First-principles data

We ran HSE06 hybrid DFT on a (010)-oriented surface of Mg<sub>2</sub>Cd<sub>3</sub>S<sub>4</sub>Se [Imm2, no. 44] (8.2 Å slab) and found that its calculated smallest direct gap is 2.743 eV.

We ran vdW-DF-cx on a (100)-oriented surface of Ta<sub>4</sub>WC<sub>5</sub> [C2/m, no. 12] (18.0 Å slab) and found that its electronic density of states near the Fermi level (within about 0.2 eV) is 0.365 states/eV per atom.

We ran DFT (PBEsol) on Rh<sub>Sn</sub><sup>0</sup> in YRh<sub>5</sub>SnP<sub>2</sub> [P4/mmm, no. 123] (calculated in a cell of 36 atoms) and found that its electronic density of states near the Fermi level (within about 0.4 eV) is 0.632 states/eV per atom.

When a (100)-oriented surface of InGaSSe [Pmn2<sub>1</sub>, no. 31] (11.7 Å slab) is calculated with HSE06 hybrid DFT, the calculated smallest direct gap is 2.079 eV.

When GaSe (P63mc) is measured, the band gap is 3.5 eV (film, 1 layer, 77 K, scanning tunnelling spectroscopy). When Cd<sub>Ga</sub> (site 2 of 4) in delta-GaSe (4.17% Cd substitution) is calculated with HSE06+D3(BJ), the calculated widest DOS gap near the Fermi level E<sub>F</sub> is 1.178 eV and the calculated energy of the lowest unoccupied state relative to the highest occupied state is 0.000 eV.

When Vac<sub>Ag</sub><sup>0</sup> in KAgO<sub>2</sub> [Pmmm, no. 47] (calculated in a cell of 32 atoms) is calculated with HSEsol, the calculated energy of the lowest unoccupied state relative to the highest occupied state is 0.679 eV, the net spin magnetization integrated over the cell is 3 Bohr magnetons and the highest spin magnetic moment among all atomic sites is 0.713 Bohr magnetons.

When a neutral H interstitial in manganese tungstate [Cmcm] (36-atom supercell, referenced to the pure elements) is calculated with optB88-vdW (remark: not the ground state; doubtful: it includes the strain energy of another functional's geometry), the formation energy is 1.2 eV.

We ran HSE06 hybrid DFT on TiAgIn [P6<sub>3</sub>/mmc, no. 194] (remark: doubtful: it includes the strain energy of another functional's geometry) and found that its formation enthalpy is 0.0 eV/atom.

We ran r2SCAN meta-GGA on Lu<sub>4</sub>Sc<sub>2</sub>IrO<sub>12</sub> [P1, no. 1] and found that its average volume per atom is 12 Å³ per atom.

We ran r2SCAN meta-GGA on Ca2Au3Sn2 [C2/m] and found that its electronic density of states near the Fermi level (within about 0.4 eV) is 0.301 states/eV per atom.

When Co<sub>Ir</sub> in Hf<sub>2</sub>MnIr [P4/mmm, no. 123] (1-in-8 replacement) is calculated with DFT (PBEsol), the energy of substitution is 1.1 eV.

When a (11-20)-oriented surface of CsCaSbCl<sub>6</sub> [P312, no. 149] (14.0 Å slab) is calculated with optPBE-vdW, the ionization energy is 6.9 eV.